{"compound": "O5Ta2", "space_group": "Cmmm, no. 65", "system": "(100)-plane biaxial strain: +2%, cell clamped out of plane", "method": "PBE", "computed E_g^dir [eV]": 2.638, "experiment": "unstrained O5Ta2 (Amm2): band gap 4.0 eV (powder, diffuse reflectance)"}
{"compound": "O6Pb2TiZr", "space_group": "Pmm2, no. 25", "method": "optB88-vdW", "volume per atom [Å3/atom]": 14.0}
{"compound": "CGe5Pb4", "space_group": "R3m, no. 160", "method": "PBE", "remark": "doubtful: it includes the strain energy of another functional's geometry", "ΔH_f [eV atom⁻¹]": 0.59}
{"compound": "Ba3SrSn2O8", "space_group": "Amm2", "method": "PBE", "electron effective mass [mₑ]": 0.38}
{"compound": "B2C6Cu3V7", "space_group": "P6/mmm, no. 191", "method": "PBE", "ΔH_f [eV atom⁻¹]": 0.12}
{"compound": "BaS2", "space_group": "C2/c, no. 15", "system": "biaxial ε_∥ = +3%, (001) plane", "method": "PBEsol", "computed band-gap energy [eV]": 1.61, "experiment": "BaS2 (C2/c): band gap 2.72 eV (nanostructure, diffuse reflectance)"}
{"compound": "BaFCl", "space_group": "P4/nmm", "system": "-0.5% biaxial strain in the (100) plane", "method": "GLLB-SC", "electron effective mass [mₑ]": 0.55}
{"compound": "Fe2P", "space_group": "P-62m, no. 189", "system": "FM", "method": "vdW-DF-C09", "density of states within about 0.2 eV of the Fermi energy [states/eV per atom]": 1.136, "degree of spin polarisation around E_F [%]": -45.09, "largest single-site spin moment (m_max) [Bohr magnetons]": 2.029, "experiment": "Fe2P (P-62m): ordered moment 1.7 μB (single crystal, for Fe, 77 K, polarized neutron diffraction at liquid-nitrogen temperature)"}
{"compound": "2H-S2Sn", "system": "biaxial ε_∥ = +1.2%, (0001) plane", "method": "PBE+D3(BJ)", "ε_⊥ (normal to the (0001) plane) [%]": -1.104}
{"compound": "GeLa2O7Si", "space_group": "Cm, no. 8", "method": "PBE", "⟨d⟩ from the La site to its 6 NNs [Å]": 2.437}
{"compound": "CrMnOsZr", "space_group": "I-4m2, no. 119", "system": "at the lattice parameters of ZrMoMnOs", "method": "r2SCAN", "density of states within about 0.4 eV of the Fermi energy [states/eV per atom]": 1.092, "degree of spin polarisation around E_F [%]": 36.02, "largest single-site spin moment (m_max) [Bohr magnetons]": 3.831}
{"compound": "BiNa3O4", "space_group": "Cmmm, no. 65", "system": "biaxial ε_∥ = -1.6%, (001) plane", "method": "HSE06@PBE", "computed band-gap energy [eV]": 2.36, "experiment": "unstrained BiNa3O4 (monoclinic, P2/c): band gap 2.61 eV (powder)"}
{"compound": "Ba3Hf2O9Zr", "space_group": "P4/mmm, no. 123", "system": "biaxial ε_∥ = -0.5%, (001) plane", "method": "HSE06@PBE", "computed E_g^dir [eV]": 5.445}
{"compound": "Ag2LiScCl6", "space_group": "Fm-3m", "method": "PBE", "remark": "doubtful", "directionally averaged hole effective mass (harmonic mean) [mₑ]": 1.468}
{"compound": "BiNbO4", "space_group": "P-4m2", "method": "PET-OMAD-S (machine-learned potential)", "volume per atom [Å3/atom]": 12.2, "experiment": "BiNbO4 (P-1): volume 13.55 Å³/atom (diffraction)"}
{"compound": "Ba3O9PbTi2", "space_group": "Cmmm, no. 65", "method": "PBEsol", "directionally averaged hole effective mass (harmonic mean) [mₑ]": 1.272}